Calculations on Zn₂SiGeP₄ (I4̄) with DFT-LDA yield a compression modulus of 94 GPa.
Calculations on a neutral O interstitial in HfZrO4 (I-4m2) (30-atom cell) with r2SCAN meta-GGA yield a largest displacement of a host atom of 0.721 Å.
With DFT (PBEsol), we obtain for K substituting for Cs in CsRb3H4 (Pm-3m) (1 in 4) an a-axis lattice constant of 5.976 Å, a doped-site bond distance d_avg, averaged over the 6 nearest neighbours of 2.851 Å and a per-atom volume change ΔV/V0 of -2.550 %.
As measured, CsI3 (Pnma) has a band gap of 1.79 eV (single crystal). With r2SCAN meta-GGA, we obtain for CsI3 (Pnma) a theoretical Eg (direct) of 2.191 eV.
With PBE+D3(BJ), we obtain for a sheet of W3MoS6Se2 (Cm) (2 layers) a cleaving energy of 0.58 J m-2.
With HSE06@PBE, we obtain for the (100) surface of GeSi4 (C2/m) (5.6 Å film, hydrogen-capped) an electron affinity (EA) of 3.00 eV.
Calculations on Ta₄CN₃ (Fmm2) with DFT (PBE) yield a theoretical E_gap of 0.00 eV.
Calculations on SnGe₂Si₅ (Amm2) with r2SCAN meta-GGA yield a compression modulus of 81 GPa.
With r2SCAN meta-GGA, we obtain for phosphorus at the silicon position (P_Si) (site 1 of 3) in Ge₅Si₃ (Cm) (P doping level: 8.33%) an a-axis lattice constant of 14.63 Å, a unit-cell parameter b of 3.930 Å, a lattice constant c of 6.820 Å, a doped-site bond distance d_avg, averaged over the 4 nearest neighbours of 2.417 Å and a per-atom volume change ΔV/V0 of 0.061 %.
Experiment gives MgO (Fm-3m) a band gap of 7.8 eV (rock-salt, approximate). With PW91, we obtain for magnesium oxide a theoretical E_gap of 4.56 eV.
With r2SCAN+rVV10, we obtain for a 2D sheet of Sb₂SeTe₂ (R3m) (2-layer slab) (remark: doubtful) an ionisation energy of 4.52 eV.
With r2SCAN meta-GGA, we obtain for barium at the lanthanum position (Ba_La) (next to 16 Al) in La₂CuAl₇ (P4mm) (Ba doping level: 25%) a DOS within ~0.4 eV of EF of 0.297 states/eV per atom.
Calculations on the (010) surface plane of PtPdGeSi (P2₁/m) (7.2-Å-thick slab) with DFT (PBEsol) yield a work function of 4.74 eV.
With LAK, we obtain for the (100) surface plane of t-hafnium oxide (7.1-Å-thick slab) an ionisation energy of 6.14 eV.
Calculations on the (001) surface of stishovite (SiO2) (P42/mnm) (6.7 Å film) with DFT (PBE) yield a mean nearest-neighbour (NN) spacing of 1.715 Å, a film thickness measured between the outermost atomic centers of 5.641 Å and a shortest interatomic distance of 1.665 Å.
With DFT (PBEsol), we obtain for a 2D sheet of NiGaS₂BrCl an enthalpy of formation of -0.61 eV per atom.
Calculations on the (112̄0) surface plane of CdZnSeTe (R3m) (6.6-Å-thick slab) with HSE06@PBE yield an ionisation energy of 5.99 eV.
With DFT (PBE), we obtain for the (112̄0) surface plane of Ga₂AlAs₃ (P3m1) (6.1-Å-thick slab) a γ_surf of 0.65 J m-2.
Calculations on a neutral tellurium-site vacancy (V_Te) (site 1 of 3) in SnGe₄Se₂Te₃ (Cm) (pure-element reservoirs, 30-atom supercell) with DFT-LDA (remark: doubtful: it includes the strain energy of another functional's geometry) yield an energy of formation of 3.06 eV.
Measurements on WSSe (alloy, P63/mmc) find an optical gap of 1.77 eV (1 layer, micro-photoluminescence peak). Calculations on a 2D sheet of WSSe (R3m) (2-layer slab) with r2SCAN meta-GGA yield a theoretical Eg (direct) of 1.363 eV.
Experimentally, GaSe (phase not stated) has an ionisation energy of 5.4 eV. Calculations on a 2D sheet of 2H beta-gallium selenide (2-layer slab) with PBE0@PBE yield an ionisation energy of 6.20 eV.
Calculations on the (010) surface plane of titanium orthosilicate (Cmmm) (15.6-Å-thick slab) with DFT-LDA yield an electron affinity (EA) of 6.96 eV.
Calculations on the (100) surface of Hf3C2N (C2/m) (13.7 Å film) with PET-MAD-S 1.6 (machine-learned potential) yield a γ_surf of 1.65 J m-2.
With DFT (PBE), we obtain for the (110) surface of zinc-blende AlP (F-43m) (9.7 Å film) a mean nearest-neighbour (NN) spacing of 2.355 Å, a film thickness measured between the outermost atomic centers of 8.138 Å and a shortest interatomic distance of 2.330 Å.
With DFT (PBE), we obtain for Al3InGa2Te4S4 (Pm) a theoretical density of 4.431 g/cc, a mean nearest-neighbour (NN) spacing of 2.513 Å, an a-axis lattice constant of 6.674 Å, a unit-cell parameter b of 3.923 Å, a lattice constant c of 13.96 Å and a cell angle beta (conventional cell) of 93.12 °.
With rVV10, we obtain for a neutral oxygen-site vacancy (V_O) (next to 4 Ge) in SnGeO₂ (P4/nmm) (32 atoms/cell) an average outward relaxation of the first-neighbor shell around the defect of -0.004 Å and a largest displacement of a host atom of 0.049 Å.
Calculations on the (11-20) surface of In3AsSb2 (P3m1) (6.8 Å film) with DFT-LDA yield an ionisation energy of 4.82 eV.
Experiment gives Ti2N (P42/mnm) a volume of 12.37 Å³/atom (diffraction). Calculations on ε-Ti2N (P42/mnm) with DFT-LDA yield a volume of 11.8 Å3/atom.
With DFT (PBE), we obtain for a 2D sheet of BaSrHf₂Se₁₂ an enthalpy of formation of -0.88 eV per atom.
With DFT (PBEsol), we obtain for Sn substituting for Bi in NiAs-type PtBi (P63/mmc) (6.25% Sn) an a-axis lattice constant of 4.347 Å, a lattice constant c of 5.485 Å, a doped-site bond distance d_avg, averaged over the 6 nearest neighbours of 2.776 Å and a per-atom volume change ΔV/V0 of -0.767 %.
Calculations on a neutral fluorine interstitial (Fᵢ) in ZrVF₆ (I4/mmm) (32 atoms/cell) with r2SCAN meta-GGA (remark: doubtful) yield a net spin magnetic moment per cell of 0.444 μB and a highest spin magnetic moment among all atomic sites of 2.146 μB.
Calculations on AuIn₂Sn₂ (Aea2) with DFT (PBE) yield a DOS within ~0.4 eV of EF of 0.406 states/eV per atom.